| Crystal | Space group | System | Functional | Remark | Result | expt. |
|---|---|---|---|---|---|---|
| GaAl₄N₂P₃ | I-4m2, No. 119 | (001) plane strained biaxially by -2.4% | rSCAN | - | computed band gap 0.00 eV | - |
| Al3B2As5 | Imm2 | +1.5% biaxial strain in the (100) plane | r2SCAN | - | energy relative to the unstrained cell 5.956 meV/atom; mean in-plane stress, positive in tension 3.288 GPa | - |
| wurtzite BeSe | P6₃mc, No. 186 | (11-20) in-plane biaxial strain of +3%, no out-of-plane cell relaxation | PBEsol | - | energy relative to the unstrained cell 16.04 meV/atom; mean in-plane stress, positive in tension 5.369 GPa | - |
| Zn2Al3InO8 | R-3m | - | r2SCAN+D3(BJ)-ATM | - | formation energy -2.59 eV/atom | - |
| HfTaNbCu | F-43m | - | PBEsol | - | bulk modulus 166 GPa | - |
| Mg₃Te₂S | Cm, No. 8 | - | PET-OMAD-S+D3(BJ) (machine-learned potential) | - | formation energy -0.91 eV/atom | - |
| Cd₄SbAsBr₂ | I-4, No. 82 | - | r2SCAN | - | formation energy -0.50 eV/atom | - |
| Mn₂FeOsSi₈ | I4/mmm, No. 139 | - | LAK | - | density of states within about 0.4 eV of the Fermi level 0.373 states/eV per atom | - |
| Au₂Cd₃ | R-3m, No. 166 | - | r2SCAN | without LO-TO splitting | highest zone-center phonon frequency 144 cm-1 | - |
| SrZrSi₂O₇ | Cmcm, No. 63 | - | SevenNet-l3i5+D3(BJ) (machine-learned potential) | - | lowest optical phonon at the zone centre (negative if imaginary) 66.54 cm⁻¹ | - |
| RbCa2TaO5 | Immm | - | HSE06 | - | mean electron effective mass 1.00 m_e | - |
| BaCd2Pb3S6 | C2/m | - | PBEsol | - | volume 24.6 Å³/atom | - |
| beta-Ge₃N₄ | - | +2.4% shear deformation between [1-100] and [11-20] | HSE06+BSE | - | refractive index at 589 nm with excitons 2.215 | unstrained Ge3N4 (Fd-3m): refractive index = 2.4 (Brillouin scattering combined with laser ultrasonics) |
| ordered Mg₀.₅Cd₀.₅S | P4/mmm, No. 123 | - | SevenNet-0 (machine-learned potential) | - | lowest optical phonon at the zone centre (negative if imaginary) 74.04 cm⁻¹ | - |
| Hf₂V₃Pt | R-3m, No. 166 | - | PBEsol | - | formation energy -0.46 eV/atom | - |
| RhCuTe₄ | P2/m, No. 10 | -1.6% [100] uniaxial strain | r2SCAN | - | lattice constant a 5.325 Å; lattice constant b 3.987 Å; lattice constant c 7.204 Å; density 7.349 g/cm³; mean distance to the nearest neighbour 2.624 Å; shortest distance from Cu to its first shell of neighbours 2.586 Å | - |
| NiC2N2SeS | Cm | +3% uniaxial strain along [010], other dimensions held | rVV10 | - | largest spin moment on one atom 1.306 μB; energy relative to the unstrained cell 1.917 meV/atom; uniaxial stress, positive in tension 1.175 GPa | - |
| Li₂GeF₆ | P-31m, No. 162 | at the lattice parameters of Li₂SnF₆ | HSE06 | - | computed smallest direct gap 8.655 eV | - |
| ordered KNa₀.₅Li₀.₅Te | P-4m2, No. 115 | - | LDA | doubtful | hole mass (harmonic mean over directions) 0.620 m_e | - |
| Nb₂AlSb₃ | P-4m2, No. 115 | - | LDA (VWN) | - | density of states within about 0.2 eV of the Fermi level 0.270 states/eV per atom | - |
| BaCa₂Sb₂ | P-3m1, No. 164 | - | SCAN | - | mean electron effective mass 0.53 m_e | - |
| tetragonal perovskite SrHfO₃ | - | (110) plane strained biaxially by +0.75% | HSE06+BSE | - | binding energy of the lowest direct exciton 0.549 eV; refractive index at 589 nm with excitons 2.135 | - |
| BN | F-43m, No. 216 | - | r2SCAN | - | longitudinal speed of sound in a polycrystal 16.29 km/s; transverse speed of sound in a polycrystal 10.73 km/s; elastic Debye temperature 1935 K | longitudinal speed of sound = 16365 m/s (cubic, polycrystal, sintered single-phase compact), transverse speed of sound = 11200 m/s (zinc blende, orientational average, inelastic X-ray scattering), Debye temperature = 1700 K (zincblende) |
| zinc blende Si₀.₅Ge₀.₅ | - | at 3 GPa | PBE0-1/3 | - | computed smallest direct gap 4.231 eV | - |
| KGaGeS₄ | I-4, No. 82 | - | HSE06 | - | computed band gap 3.97 eV | - |
| Y₄MnFeZn₂C₂ | I4/mmm, No. 139 | - | PET-OMat-S (machine-learned potential) | - | shear modulus (Hill average) 57.18 GPa; Young's modulus (Hill average) 143.4 GPa; highest zone-centre vibration of the computed cell 760.6 cm⁻¹; Poisson's ratio (Hill average) 0.254; longitudinal speed of sound in a polycrystal 5.532 km/s; transverse speed of sound in a polycrystal 3.176 km/s | - |
| MoPt₂Co | P4/mmm, No. 123 | - | LDA | - | density of states within about 0.2 eV of the Fermi level 1.178 states/eV per atom; mean Fermi velocity 3.205 10⁵ m/s; spin polarisation near the Fermi level -48.09 %; largest spin moment on one atom 1.692 μB | - |
| Cd₃HgZn₂Te₃Se₃ | Cm, No. 8 | - | LDA | - | computed band gap 0.17 eV | - |
| ZrCuAl | P-6m2, No. 187 | - | HSE06 | - | computed band gap 0.00 eV | - |
| Ga5AsSb4 | Cm | - | HISS+SOC | - | mean electron effective mass 0.05 m_e | - |
| La3NAs2 | Immm | - | r2SCAN+SOC | - | density of states within about 0.2 eV of the Fermi level 0.083 states/eV per atom | - |
| MgVO₃ | Cmcm, No. 63 | - | r2SCAN | - | largest spin moment on one atom 0.789 μB | - |